{"compound": "MgZn2S3", "space_group": "#9", "method": "DFT-HSE06", "theoretical band gap [eV]": 3.72}
{"compound": "CuHg2InSe4", "space_group": "#31", "method": "DFT-HSE06", "theoretical band gap [eV]": 0.26}
{"compound": "Ca2ZnN2", "space_group": "#139", "method": "DFT-HSE06", "theoretical band gap [eV]": 1.62, "measured": "band gap = 1.6 eV (crystalline Ca2ZnN2, powder)"}
{"compound": "orthorhombic LaInO3", "space_group": "#62", "method": "SCAN", "theoretical band gap [eV]": 3.48}
{"compound": "Mg8Cd4Zn4SeS15", "space_group": "#8", "method": "r²SCANh", "theoretical band gap [eV]": 3.42}
{"compound": "La3NS3", "space_group": "Pnma", "method": "evGW0", "theoretical band gap [eV]": 2.44}
{"compound": "CsSnSe3", "space_group": "#2", "method": "DFT-HSE06", "theoretical band gap [eV]": 2.06}
{"compound": "Ca3Pd2", "space_group": "#148", "method": "DFT-r2SCAN", "theoretical band gap [eV]": 0.00}
{"compound": "Mg2Al2Te2S3", "space_group": "#164", "method": "DFT-r2SCAN", "theoretical band gap [eV]": 2.74}
{"compound": "Ru11IrO48", "space_group": "#5", "method": "DFT-HSE06", "theoretical band gap [eV]": 1.53}
{"compound": "Sc32AuSb31", "space_group": "#229", "method": "DFT-PBEsol", "theoretical band gap [eV]": 0.00}
{"compound": "Cu8In7CrSe8S8", "space_group": "#5", "method": "HSEsol", "theoretical band gap [eV]": 0.48}